First-principles data

PET-OMat-S+D3(BJ) (machine-learned potential) gives PbCd3Se4 [Cm, #8] a V/N of 29 Å3/atom.

DFT-r2SCAN gives face-centered cubic platinum (at 8 GPa) a V/N of 15 Å3/atom. As measured, Pt (Fm-3m) at ambient pressure has a volume of 15.09 Å³/atom (diffraction).

DFT (LDA) predicts that LiAlGe [F-43m] has a V/N of 17 Å3/atom. Experimentally, it has a volume of 17.81 Å³/atom (293 K, diffraction).

DFT-PBEsol gives CuInAsCl [R3m] a V/N of 25 Å3/atom.

PBE+U predicts that Cs2RbFeO3 [P213, #198] has a V/N of 28 Å3/atom.

RPBE gives PbSi5Ge6 [P3m1, #156] a V/N of 25 Å3/atom.

CHGNet 0.3.0 (machine-learned potential) predicts that PtPdGeSi [P21/m, #11] (+0.5% biaxial strain in the (100) plane) has a V/N of 16 Å3/atom.

MACE-MPA-0 (machine-learned potential) gives lanthanum lutetium oxide [C2/m, #12] a V/N of 15 Å3/atom.

PBE+D3 gives BiSbTe3 [P2/m, #10] (+1% uniaxial strain along [010]) a V/N of 34 Å3/atom.

PBE+D3(BJ) predicts that Al4Te2SeS [P3m1] has a V/N of 27 Å3/atom.

PET-OMAD-S+D3(BJ) (machine-learned potential) predicts that ordered Mg0.625Zn0.375O [R3m, #160] has a V/N of 9 Å3/atom.

DFT-PBE predicts that AuBi3 [Fm-3m] has a V/N of 29 Å3/atom.

rigid-ion Morse (force field) predicts that Si2GeO6 [C222, #21] (-3% biaxial strain in the (100) plane) has a V/N of 14 Å3/atom.

GFN1-xTB (tight binding) gives Ti4NbN5 [C2/m] (-1% biaxial strain in the (010) plane) a V/N of 8 Å3/atom.

DFT-PBE gives PbSnSbBi [R3m] a V/N of 35 Å3/atom.

PET-MAD-S 1.6 (machine-learned potential) gives Pb3Si5 [Cm] a V/N of 26 Å3/atom.

DFT-PBEsol gives Na2MnNiO4 [I-4m2, #119] (-2.4% biaxial strain in the (100) plane) a V/N of 9 Å3/atom.

PET-OMAD-S (machine-learned potential) predicts that ZrCo6Ge6 [P6/mmm, #191] (-0.8% biaxial strain in the (11-20) plane) has a V/N of 13 Å3/atom. In the lab, unstrained ZrCo6Ge6 (P6/mmm) shows a volume of 13.32 Å³/atom (diffraction).

DFT-PBE predicts that HfTiTa2Si8 [Pm, #6] (-1.2% biaxial strain in the (001) plane) has a V/N of 15 Å3/atom.

DFT-PBE gives ordered PbSi0.5Ge1.5 [P3m1, #156] a V/N of 30 Å3/atom.

MACE-MPA-0 (machine-learned potential) predicts that TiNiSi4 [R-3m] (-0.5% uniaxial strain along [11-20]) has a V/N of 15 Å3/atom.

rigid-ion Morse (force field) predicts that Sr2SnTiO6 [Pmm2, #25] (remark: doubtful) has a V/N of 13 Å3/atom.

PET-OMat-S (machine-learned potential) gives Zr3TiO6Te2 [Pm, #6] (+1.6% biaxial strain in the (010) plane) a V/N of 18 Å3/atom.

optB88-vdW gives NbMoPt6 [P-6m2, #187] (-1% uniaxial strain along [0001]) a V/N of 16 Å3/atom.